KAg2InSb2 (P21/m)
functional: PBE
net magnetization: 0.00 μ_B/atom

WHfF3 (No. 47)
functional: r2SCAN
net magnetization: 0.00 μ_B/atom

CrCoCs2S4 (No. 12)
functional: r2SCAN+rVV10
net magnetization: 0.00 μ_B/atom

D011 Al3Ni
functional: PBE
net magnetization: 0.00 μ_B/atom

Ag2Tl5Li3O10 (No. 12)
functional: r2SCAN
net magnetization: 0.00 μ_B/atom

GdPd6Ag (P4/mmm)
functional: r2SCAN
remark: the magnetic order is undecided
net magnetization: 0.88 μ_B/atom

Cs3FeO4 (Pnma)
functional: r2SCAN+U
remark: the magnetic order is undecided
net magnetization: 0.00 μ_B/atom

Li3Zn2H13B2 (No. 5)
functional: PBE
net magnetization: 0.00 μ_B/atom

MgCsF3 (No. 194)
functional: r2SCAN0
net magnetization: 0.00 μ_B/atom

SbSBr3Cl6 (No. 166)
functional: r2SCAN+D4
net magnetization: 0.00 μ_B/atom

MoOF2 (No. 10)
functional: r2SCAN+U
net magnetization: 0.00 μ_B/atom

Ir5VSc2B2 (No. 127)
functional: r2SCAN
net magnetization: 0.00 μ_B/atom

CoNb2O6 (P42/mnm)
functional: r2SCAN+U
net magnetization: 0.00 μ_B/atom

LaAuO6Se (No. 2)
functional: r2SCAN+rVV10
net magnetization: 0.00 μ_B/atom

TlCs3At2I2 (No. 225)
functional: HSEsol
net magnetization: 0.00 μ_B/atom

K2NiOsO6 (Fm-3m)
functional: r2SCAN
net magnetization: 0.00 μ_B/atom

scheelite-type RuRbO4
functional: r2SCAN+rVV10
net magnetization: 0.00 μ_B/atom

L12 Pt3Hf
functional: r2SCAN
net magnetization: 0.00 μ_B/atom

TcTiS2Br2 (No. 2)
functional: r2SCAN+rVV10
net magnetization: 0.00 μ_B/atom

TiCu2Na2S4 (No. 132)
functional: r2SCAN+rVV10
net magnetization: 0.00 μ_B/atom

KCaH3 (Pnma)
functional: r2SCAN
net magnetization: 0.00 μ_B/atom

Bi2Ge2Te5 (P3m1)
functional: r2SCAN+rVV10
net magnetization: 0.00 μ_B/atom

CdPb2F6 (No. 71)
functional: HSE06
net magnetization: 0.00 μ_B/atom

Y12Pd2Cd3 (I4/mmm)
functional: r2SCAN
net magnetization: 0.09 μ_B/atom

OsSr3O6 (No. 14)
functional: r2SCAN
net magnetization: 0.00 μ_B/atom
experiment: OsSr3O6 (cubic B-site-ordered double perovskite, Fm-3m): saturation moment per atom = 0.077 μB (film, 1.9 K, SQUID-VSM magnetometry)

Cd(OH)Cl·2H2O (Cm)
functional: r2SCAN+rVV10
net magnetization: 0.00 μ_B/atom

MoVNbTi (No. 216)
functional: PBE
net magnetization: 0.00 μ_B/atom

LiMnO5S (No. 2)
functional: r2SCAN+U
net magnetization: 0.00 μ_B/atom

CuTi5Sb3 (No. 193)
functional: r2SCAN
net magnetization: 0.00 μ_B/atom

AuCs4Cl3 (No. 221)
functional: r2SCAN
net magnetization: 0.00 μ_B/atom

Sc2LiKTe4 (No. 166)
functional: r2SCAN+rVV10
net magnetization: 0.00 μ_B/atom

Ni4MgLiB3 (No. 21)
functional: r2SCAN
net magnetization: 0.00 μ_B/atom